DFT results

## Rb2CuCl4 (Cmce)
PBE0 results
magnetic moment per atom: 0.14 μ_B/atom

## magnetite (Fe₃O₄) (Fd3̄m)
r2SCAN0 results
magnetic moment per atom: 0.57 μ_B/atom
measured: saturation moment per atom = 0.586 μB (magnetite, 0 K)

## CoCr₂O₄ spinel
rev-vdW-DF2 results
magnetic moment per atom: 0.00 μ_B/atom
measured: net moment = 0.0114 μB/atom (the net moment of a conical spiral, on a single crystal)

## CoFe₂O₄ (Imma)
revPBE+D3 results
remark: D3 may have made this false
magnetic moment per atom: 0.43 μ_B/atom
measured: CoFe2O4 (spinel, Fd-3m): saturation moment per atom = 0.529 μB (0 K)

## CoPt3 (Pm-3m)
B3LYP results
magnetic moment per atom: 0.88 μ_B/atom
measured: saturation moment per atom = 0.7 μB

## hcp Y (P6₃/mmc)
BEEF-vdW results
magnetic moment per atom: 0.00 μ_B/atom

## CdI2-type FeI₂
B3LYP results
remark: it relaxed far from the starting structure; in its own antiferromagnetic order
magnetic moment per atom: 0.00 μ_B/atom

## CdI2-type TiCl₂
r2SCAN+D4 results
remark: in its own antiferromagnetic order
magnetic moment per atom: 0.00 μ_B/atom